DFT (PBEsol) predicts that a neutral As interstitial in ordered AlP0.75As0.25 in R3m (48-atom simulation cell, with respect to the elemental phases) has a defect formation enthalpy ΔH_f of 3.28 eV.
DFT (PBEsol) gives a substitutional B impurity in a sheet of C (1 in every 32 substituted) a unit cell dimension a of 2.472 angstrom, a vertical distance between the top and bottom atoms of 0.000 angstrom, an average distance from the dopant site to its 3 nearest neighbors of 1.491 angstrom and a relative change in area per atom of 1.029 %.
DFT (PBE) predicts that alpha-PbO2(100) in Pbcn (slab thickness = 10.1 Å) has an E_vac − E_CBM of 7.52 eV.
PBE+D3(BJ) predicts that an ultrathin sheet of PbF4 in I4/mmm (2-layer stack) (remark: doubtful) has a hole effective mass (harmonic mean over directions) of 5.549 m0.
r2SCAN meta-GGA gives Ag substituting for Y in B2 MgY in Pm-3m (1 in 16) a unit cell dimension a of 3.787 angstrom, an average distance from the dopant site to its 8 nearest neighbors of 3.116 angstrom and a change in average atomic volume of -1.792 %.
MACE-MPA-0 (machine-learned potential) gives spinel In2ZnO4 in Fd-3m a Hill shear modulus of 57.12 GPa, a Hill-averaged Young's modulus of 150.2 GPa, an elastic stiffness c11 of 193.1 GPa, an elastic stiffness c12 of 105.7 GPa, an elastic stiffness c44 of 68.33 GPa and a VRH Poisson's ratio of 0.314.
PET-MAD-S 1.6 (machine-learned potential) predicts that ordered TiSi0.5Ge0.5(010) in P21/m (slab thickness = 9.1 Å) has a surface energy γ of 1.79 J/m^2.
WC predicts that SnPbSSe(11-20) in R3m (slab thickness = 10.5 Å) has a surface energy γ of 0.50 J/m^2.
rev-vdW-DF2 gives a neutral missing S atom (site 2 of 2) in ordered In0.5GaAl0.5S3 in R3 (30-site supercell) a calculated largest E_g near the Fermi energy of 1.098 eV and a calculated E_gap (HOMO-LUMO) of 1.098 eV.
When FeLiAs (P4/nmm) is measured, a = 3.775, c = 6.353 Å (tetragonal, powder, diffraction). DFT (PBE) gives FeLiAs in P4/nmm a unit cell dimension a of 3.783 angstrom, a c lattice constant of 6.155 angstrom, a mass density of 5.192 g/cm³, a ⟨d_NN⟩ of 2.468 angstrom and a minimum atomic pair distance r_min of 2.351 angstrom.
r²SCAN+D3(BJ)-ATM gives ordered YSc0.5In0.5N2(010) in C2/m (slab thickness = 6.7 Å) a surface energy γ of 2.31 J/m^2.
DFT (PBEsol) predicts that ordered HfSn0.25Ge0.25Si0.5O4 in P-4m2 has a calculated largest E_g near the Fermi energy of 3.678 eV and a calculated E_gap (HOMO-LUMO) of 3.678 eV.
r2SCAN meta-GGA predicts that an ultrathin sheet of MoSnS4 in Cm (2-layer stack) has a vacuum work function of 6.07 eV.
r2SCAN meta-GGA predicts that ordered Ba0.5Sr0.5Zr0.5Ti0.5O3 in I-4 has a Hill shear modulus of 98.58 GPa, a Hill-averaged Young's modulus of 247.7 GPa, a highest phonon frequency at q = 0 for the cell used in the calculation of 805.7 cm-1, a VRH Poisson's ratio of 0.256, a polycrystalline longitudinal sound velocity of 7.256 km s⁻¹ and a transverse wave speed c_T in a polycrystalline solid of 4.154 km s⁻¹.
PBE0@PBE predicts that Zn3SSeTe(11-20) in P3m1 (slab thickness = 8.2 Å) has a calculated minimum vertical band gap of 3.332 eV.
DFT (PBEsol) gives AlMg in P2/m a minimum atomic pair distance r_min of 2.837 angstrom.
PBE+D3(BJ) predicts that an ultrathin sheet of 4H-GaSe (1L nanosheet) has a cleavage energy E_cl of 0.30 J/m^2.
DFT (PBE) predicts that VTaS4 in Cmmm has a magnetic moment of 0.14 μ_B/atom.
When Cr (Im-3m) is measured, the work function is 4.5 eV (approximate). DFT (PBE) gives α-Cr(110) (slab thickness = 22.1 Å) (remark: doubtful) a vacuum work function of 4.84 eV.
DFT-LDA gives FeB-type TiSi(001) in Pnma (slab thickness = 4.9 Å) a vacuum work function of 4.56 eV.
In experiments on undoped BiAgS2 (cubic distorted rocksalt, Fm-3m), the optical gap is 0.9 eV (bulk). HSE06@PBE gives a neutral missing S atom in BiAgS2 in R-3m (28-site supercell) a calculated largest E_g near the Fermi energy of 1.099 eV and a calculated E_gap (HOMO-LUMO) of 1.099 eV.
DFT (PBE) predicts that a (001)-oriented surface of vaesite (NiS2) (slab thickness = 8.3 Å) has a vacuum work function of 4.68 eV.
DFT (PBEsol) gives diamond cubic Si(001) (16.3 Å thick hydrogen-passivated film) an excess energy per unit surface area vs. the bulk and free H2 molecules of 0.492 J/m^2.
DFT (PBE) predicts that TiLiO2(100) in I41/amd (slab thickness = 6.1 Å) has a surface energy γ of 0.89 J/m^2.